DFT results

GGA-PBEsol run on Ta2O5 in Pmmn, orthorhombic, hafnium replacing tantalum, 12.5% Hf substitution (remark: doubtful: the moment doesn't fit the electron count, so bands are partly filled on this k-mesh) finished: net spin moment of the cell = 0.746 μB, largest spin moment on one atom = 0.120 μB
GGA-PBEsol run on InAlO3 in Cc, monoclinic (remark: doubtful) finished: hole mass (harmonic mean over directions) = 8.872 m_e
LDA run on Sn2Ge2SeTe3 in Cm, monoclinic finished: theoretical band gap = 0.23 eV
GGA-PBE run on In3PAsSb in Imm2, (100) surface, 4.4 Å film (remark: doubtful: it includes the strain energy of another functional's geometry) finished: surface energy = 0.35 J/m²
r²SCAN run on hcp Pb (10-10), film 12.0 angstroms in thickness (remark: doubtful) finished: density of states within about 0.2 eV of the Fermi level = 0.491 states/eV per atom
r2SCAN+D3(BJ) run on 1T-SnSSe finished: theoretical band gap = 1.05 eV [experiment: SnSSe (alloy, P-3m1): band gap 1.59 eV (nanostructure, diffuse reflectance)]
GGA-PBE run on Sb2Se3, neutral missing selenium atom (site 2 of 3) in a sheet, 30-atom supercell finished: height between the outermost atoms = 5.858 Å, mean outward shift of the defect site's first shell of neighbours = -0.129 Å, largest shift of a host atom = 0.323 Å
GGA-PBEsol run on huebnerite MnWO4 (001), film 5.0 angstroms in thickness finished: ionization potential = 5.81 eV
GGA-PBEsol run on Ti2AlN MAX phase, carbon replacing nitrogen, 1 in every 8 substituted finished: density of states within about 0.4 eV of the Fermi level = 0.439 states/eV per atom
GGA-PBE run on Zr2NbN3 in Immm, (010) surface, 9.1 Å film (remark: doubtful) finished: density of states within about 0.2 eV of the Fermi level = 0.447 states/eV per atom
HSE06 run on Pb2SSe (11-20) in R-3m, rhombohedral, film 8.6 angstroms in thickness finished: theoretical band gap = 1.91 eV [experiment: bulk PbS0.5Se0.5 (alloy, Fm-3m): band gap 0.33 eV (300 K)]
r²SCAN run on PdInSn in P3m1, trigonal finished: density of states within about 0.4 eV of the Fermi level = 0.382 states/eV per atom
PET-OMAD-S (machine-learned potential) run on MgPb3 (11-20) in P-6m2, hexagonal, film 5.3 angstroms in thickness finished: surface energy = 0.39 J/m²
GGA-PBEsol run on MgZnO2 in P3m1, trigonal finished: energy of formation = -2.08 eV per atom
GGA-PBE run on Ba4Ta2O9 in P63/m, hexagonal, lanthanum replacing barium (site 3 of 3), 1 in every 8 substituted (remark: doubtful: it includes the strain energy of another functional's geometry) finished: substitution energy = -0.15 eV
PET-MAD-S 1.6 (machine-learned potential) run on GaP (110), film 9.6 angstroms in thickness finished: surface energy = 0.88 J/m² [experiment: surface energy 0.94 J/m² ((110) face, fracture energy, fracture experiments)]
r²SCAN run on HgCd3S3Se in P3m1, trigonal, neutral missing cadmium atom (next to 4 S), 32-atom cell, μ_i = μ_i(pure element) finished: defect formation energy = 4.25 eV
GGA-PBE run on CaCu2Si2 (100) in I4/mmm, tetragonal, film 8.1 angstroms in thickness finished: density of states within about 0.2 eV of the Fermi level = 0.414 states/eV per atom
GGA-PBEsol run on TiGaSb (100) in Fdd2, orthorhombic, film 7.9 angstroms in thickness finished: work function = 4.19 eV
HSE06 run on In3P2As (11-20) in P3m1, trigonal, film 8.3 angstroms in thickness finished: ionization potential = 5.52 eV
LDA run on Cd2SSe in P4/mmm, (110) surface, 8.2 Å film finished: theoretical band gap = 0.00 eV
rev-vdW-DF2 run on SnGeSeTe in Pm, monoclinic finished: lattice constant a = 4.600 Å, lattice constant b = 4.171 Å, lattice constant c = 11.61 Å, density = 5.933 g/cm³, mean distance to the nearest neighbour = 2.734 Å, β of the conventional cell = 90.57 °
revPBE run on Al5P4As in R3m, rhombohedral, germanium replacing phosphorus (site 1 of 4), 1 in every 12 substituted finished: theoretical widest gap near the Fermi level = 1.100 eV, theoretical gap between filled and empty levels = 0.000 eV
GGA-PBEsol run on rock salt InN (110) in Fm-3m, cubic, film 11.5 angstroms in thickness finished: mean distance to the nearest neighbour = 2.268 Å, distance between the film's outermost nuclei = 9.784 Å, shortest distance between two atoms = 2.193 Å